Crystal & Space group & System & Method & Remark & Result & experimental value \\
\hline
Mo1 Se4 Zr1 & P6̄m2, no. 187 & using the TiMoSe₄ cell parameters & rVV10 & - & electronic density of states near the Fermi level (within about 0.2 eV) 0.245 states/eV per atom & - \\
Ag1 In1 Ta1 Zn1 & P4mm, no. 99 & - & HISS & - & electronic density of states near the Fermi level (within about 0.2 eV) 0.258 states/eV per atom; mean carrier speed at the Fermi energy 6.638 10⁵ m/s & - \\
orthorhombic VIr & - & +2.4% [010] uniaxial strain, lateral dimensions fixed & SG4 & - & electronic density of states near the Fermi level (within about 0.2 eV) 0.745 states/eV per atom; mean carrier speed at the Fermi energy 2.515 10⁵ m/s; strain energy Es 9.986 meV atom⁻¹; uniaxial stress (tension positive) 9.943 GPa & - \\
Nb4AsP3 & Pmm2 & -3% biaxial strain in the (001) plane & r²SCAN & - & electronic density of states near the Fermi level (within about 0.2 eV) 0.165 states/eV per atom; strain energy Es 34.85 meV atom⁻¹; mean in-plane stress (negative in compression) -11.46 GPa & - \\
Ag1 Al1 Cu2 & I4̄m2, no. 119 & - & r²SCAN & - & electronic density of states near the Fermi level (within about 0.2 eV) 0.298 states/eV per atom; mean carrier speed at the Fermi energy 10.39 10⁵ m/s; Drude ħω_p (rms average over x, y and z) 8.419 eV; in-plane Drude plasma frequency 8.656 eV; Drude plasma energy ħω_p along the c axis 7.923 eV; direction-averaged ρλ 8.090 10⁻¹⁶ Ω m² & - \\
Bi2 Ga3 P1 & P3m1, no. 156 & - & PBEsol & - & electronic density of states near the Fermi level (within about 0.2 eV) 0.132 states/eV per atom; Hill-averaged shear modulus GH 24.16 GPa; VRH Young's modulus 62.29 GPa; c11 83.02 GPa; c12 34.82 GPa; c13 27.81 GPa & - \\
L12 Mn₃Ge & - & -1% isotropic strain within the (001) plane & optB86b-vdW & - & electronic density of states near the Fermi level (within about 0.2 eV) 1.159 states/eV per atom; mean carrier speed at the Fermi energy 1.849 10⁵ m/s; spin polarization near the Fermi level 57.29 %; largest on-site spin moment 1.698 μ_B; strain energy Es 0.769 meV atom⁻¹; mean in-plane stress (negative in compression) -1.259 GPa & unstrained Mn3Ge (Pm-3m): ordered moment 0.87 μB (powder, for Mn, saturation magnetisation per Mn) \\
Au5 Pb1 & R32, no. 155 & - & HSE06 & - & electronic density of states near the Fermi level (within about 0.2 eV) 0.238 states/eV per atom & - \\
Al3 Ca3 Ir1 Si2 & P6̄2m, no. 189 & - & OFR2 & doubtful & electronic density of states near the Fermi level (within about 0.2 eV) 0.678 states/eV per atom & - \\
MoGe & P213 & - & vdW-DF-cx & - & electronic density of states near the Fermi level (within about 0.2 eV) 0.753 states/eV per atom & - \\
Ti2WAl3 & R-3m & - & LDA & - & electronic density of states near the Fermi level (within about 0.2 eV) 0.774 states/eV per atom & - \\
YCuZnAl & R3m & on the lattice of CaCuZnAl & PBEsol & - & electronic density of states near the Fermi level (within about 0.2 eV) 0.576 states/eV per atom; mean carrier speed at the Fermi energy 4.829 10⁵ m/s; Drude ħω_p (rms average over x, y and z) 4.801 eV; in-plane Drude plasma frequency 5.243 eV; Drude plasma energy ħω_p along the c axis 3.763 eV; direction-averaged ρλ 13.83 10⁻¹⁶ Ω m² & - \\
Nb1 Si1 V1 & P4/nmm, no. 129 & - & WC & - & electronic density of states near the Fermi level (within about 0.2 eV) 0.539 states/eV per atom & - \\
Al2 Ga1 N2 P1 & P3m1, no. 156 & -0.75% uniaxial strain parallel to [112̄0] & PBEsol & - & electronic density of states near the Fermi level (within about 0.2 eV) 0.107 states/eV per atom; direction-averaged ρλ 45.08 10⁻¹⁶ Ω m²; strain energy Es 0.396 meV atom⁻¹; uniaxial stress (tension positive) -1.300 GPa & - \\
Nb1 Pt1 Ti2 & Fm3̄m, no. 225 & - & OFR2 & - & electronic density of states near the Fermi level (within about 0.2 eV) 1.032 states/eV per atom; mean carrier speed at the Fermi energy 2.784 10⁵ m/s & - \\
Au1 Ga1 Mg6 & I4/mmm, no. 139 & - & LAK & - & electronic density of states near the Fermi level (within about 0.2 eV) 0.317 states/eV per atom & - \\
Hf1 Nb1 Pt1 S6 & P3m1, no. 156 & using the HfTiPtS₆ cell parameters & HSE06 & - & electronic density of states near the Fermi level (within about 0.2 eV) 0.187 states/eV per atom & - \\
Li1 Si1 Sr2 & Amm2, no. 38 & - & r²SCAN & - & electronic density of states near the Fermi level (within about 0.2 eV) 0.730 states/eV per atom; mean carrier speed at the Fermi energy 2.709 10⁵ m/s; Drude ħω_p (rms average over x, y and z) 2.459 eV; direction-averaged ρλ 25.44 10⁻¹⁶ Ω m² & - \\
NbRhPtPd & I-4m2 & - & LDA & - & electronic density of states near the Fermi level (within about 0.2 eV) 0.663 states/eV per atom; mean carrier speed at the Fermi energy 3.612 10⁵ m/s & - \\
Zr2Zn3Ga & Pmm2 & - & vdW-DF3-opt2 & - & electronic density of states near the Fermi level (within about 0.2 eV) 0.530 states/eV per atom & - \\
Ti3ReNi2 & P4/mmm & -1.5% uniaxial strain along [100] & r2SCAN+rVV10 & - & electronic density of states near the Fermi level (within about 0.2 eV) 0.994 states/eV per atom; strain energy Es 1.733 meV atom⁻¹; uniaxial stress (tension positive) -3.018 GPa & - \\
Hf1 Ru1 Y4 & P4/mmm, no. 123 & - & HSE06 & - & electronic density of states near the Fermi level (within about 0.2 eV) 0.828 states/eV per atom & - \\
Cu1 Ni2 Zr1 & P4/mmm, no. 123 & using the TiNi₂Cu cell parameters & HSE06 & - & electronic density of states near the Fermi level (within about 0.2 eV) 0.224 states/eV per atom; mean carrier speed at the Fermi energy 6.812 10⁵ m/s & - \\
As1 Li1 Mg1 Pt1 & F4̄3m, no. 216 & using the LiMgPtSb cell parameters & PBEsol & - & electronic density of states near the Fermi level (within about 0.2 eV) 0.183 states/eV per atom; mean carrier speed at the Fermi energy 6.068 10⁵ m/s & - \\